Simulation summary

Formula & Symmetry & Case & Functional & Remark & Calculated electronic band gap [eV] & measured \\
\hline
MgCdCu$_{2}$O$_{4}$ & R3m, No. 160 & - & r2SCAN+rVV10 & - & 0.00 & - \\
AsAt3 & R-3 & at 6 GPa & HSE06+D3 & - & 1.60 & - \\
LiGaSSe & I2$_{1}$2$_{1}$2$_{1}$, No. 24 & -3% biaxial strain in the (010) plane & M11-L & doubtful: the run may have ended in a false, metastable or unconverged electronic or spin state & 2.86 & - \\
ScHfTi$_{2}$N$_{4}$ & P2/m, No. 10 & - & MS2 & - & 0.00 & - \\
MgHg$_{2}$ZnSe$_{4}$ & R3m, No. 160 & on the lattice of MgHg2ZnS4 & HSE06 & - & 1.25 & - \\
Mg$_{7}$Ga & P$\bar{6}$m2, No. 187 & - & PBEsol & - & 0.00 & - \\
YGaF6 & Fm-3m & -2% biaxial strain in the (001) plane & DD-r2SCANH & - & 13.24 & - \\
Cs$_{2}$FeF$_{5}$ & P4/mmm, No. 123 & - & HSE06 & - & 4.91 & - \\
MgAcSnBr & R$\bar{3}$m, No. 166 & - & HSE06+D3(BJ) & - & 1.02 & - \\
BiSbSTeSe & Cm, No. 8 & - & rVV10 & - & 0.22 & - \\
In$_{2}$B$_{4}$As$_{3}$Bi$_{3}$ & P3m1, No. 156 & - & r2SCAN+SOC & - & 0.00 & - \\
CoNiZnSi & F-43m & - & HSE12s & - & 0.00 & - \\
Rh$_{2}$B & Pnnm, No. 58 & - & optB88-vdW & - & 0.00 & - \\
Hf$_{2}$NbRh$_{6}$Zn$_{3}$ & Immm, No. 71 & - & r2SCAN+SOC & - & 0.00 & - \\
SrSnN2 & I-42d & - & rSCAN & - & 1.60 & - \\
LiLuC & F$\bar{4}$3m, No. 216 & - & WC & - & 0.75 & - \\
lead(II) chloride & P2$_{1}$/m, No. 11 & +1% biaxial strain in the (100) plane & DSH & - & 5.35 & PbCl2 (Pnma): band gap = 4.86 eV (probably a direct gap, at an unstated temperature, from optical spectra, on microcrystals embedded in NaCl) \\
Mg$_{3}$ZnSi$_{2}$O$_{8}$ & Cm, No. 8 & +3% uniaxial strain along [001], other dimensions held & RS-DDH & - & 6.56 & - \\
TiZr$_{2}$V & F$\bar{4}$3m, No. 216 & on the lattice of TiNb2V & HSE06 & - & 0.00 & - \\
CLYC (cesium lithium yttrium chloride) & - & - & HSE06@PBE & - & 6.53 & band gap = 7.5 eV (estimate from optical spectroscopy) \\
CsCl-type cesium bromide & Pm$\bar{3}$m, No. 221 & - & GW (G0W0@HSE06) & - & 7.12 & band gap = 7.3 eV (CsCl type, mostly low-temperature values) \\
trigonal cesium bismuth bromide & - & - & HSE06 & - & 3.32 & optical gap = 2.62 eV (powder, absorption edge) \\
Ca2MgS3 & Immm & - & HSE06 & - & 3.66 & - \\
BaAl5 & P6/mmm & - & HSE06 & - & 0.00 & - \\